1. Al2S2Te (I41md): r²SCAN volume 25.7 Å^3/atom
2. SnSSe, sheet: PET-OMAD-S (machine-learned potential) lowest zone-center optical phonon frequency (negative if imaginary) 134.3 cm-1
3. trigonal zinc germanium nitride (P3m1, No. 156): GGA-PBE (remark: without LO-TO splitting) ω$_{max}$(Γ) 741 cm-1; vs observed: ZnGeN2 (Pna21): highest zone-centre phonon = 785.9 cm⁻¹ (single crystal, polarized micro-Raman)
4. tetragonal ordered Sn$_{0.5}$Ge$_{0.5}$O$_{2}$ (I$\bar{4}$m2, No. 119): GGA-PBEsol theoretical minimum vertical band gap 1.566 eV
5. tetragonal InGa$_{2}$Sb$_{3}$ (I$\bar{4}$m2, No. 119): r²SCAN (remark: doubtful: it includes the strain energy of another functional's geometry) ΔH$_{f}$ -0.23 eV/atom
6. orthorhombic W$_{3}$O$_{5}$Se$_{4}$ (Amm2, No. 38), at 0.5 GPa: rev-vdW-DF2 volume 22.0 Å^3/atom
7. orthorhombic Ti$_{2}$TaVO$_{8}$ (Pmm2, No. 25), +4.5% shear strain between [100] and [001]: PET-OMat-S (machine-learned potential) energy difference ΔE with respect to the unstrained lattice 3.627 meV atom⁻¹, shear stress component 1.607 GPa
8. GaAlO3 (Cm), -1.5% biaxial strain in the (100) plane: GGA-PBEsol maximum first-shell Ga–neighbour separation r$_{max}$ 2.059 Å, out-of-plane strain ε$_{⊥}$ for the (100) orientation 1.791 %
9. tetragonal BaCaVO$_{4}$ (I4mm, No. 107): GGA-PBEsol unit-cell parameter a 3.811 Å, cell length c 12.70 Å, ρ$_{calc}$ 5.265 g/cm^3, avg. NN distance r$_{NN}$ 2.099 Å, smallest first-neighbour distance of calcium 2.529 Å, maximum first-shell Ca–neighbour separation r$_{max}$ 2.702 Å
10. Ag2S (Cmcm), -1.5% biaxial strain in the (001) plane: MACE-MPA-0 (machine-learned potential) (remark: doubtful: it relaxed to a cell whose proportions differ from the given one's by over 8%) lowest zone-center optical phonon frequency (negative if imaginary) 43.37 cm-1
11. orthorhombic molybdenum trioxide (Cmcm, No. 63): GGA-PBEsol (remark: doubtful: it includes the strain energy of another functional's geometry) ΔH$_{f}$ -1.91 eV/atom; vs observed: MoO3 (orthorhombic, Pnma): formation enthalpy = -745 kJ/mol (298 K)
12. B2 sodium fluoride: GW (G₀W₀@PBEsol) theoretical electronic band gap 9.90 eV; vs observed: NaF (NaCl structure, Fm-3m): band gap = 11.6 eV
13. Ti3Si3N8 (P-6): GGA-PBE (remark: doubtful: it includes the strain energy of another functional's geometry) ΔH$_{f}$ -1.15 eV/atom
14. hexagonal Ni$_{2}$Cu$_{2}$CdGe (P$\bar{6}$m2, No. 187): PET-OMat-S (machine-learned potential) (remark: without LO-TO splitting) ω$_{max}$(Γ) 257 cm-1
15. trigonal ordered Mg$_{0.5}$Zn$_{0.5}$O (P3m1, No. 156), -2% biaxial strain in the (10-10) plane: GGA-PBE (remark: without LO-TO splitting) ω$_{max}$(Γ) 534 cm-1
16. tetragonal Rb$_{5}$PBr$_{2}$ (P4/mmm, No. 123): GGA-PBEsol ΔH$_{f}$ -0.89 eV/atom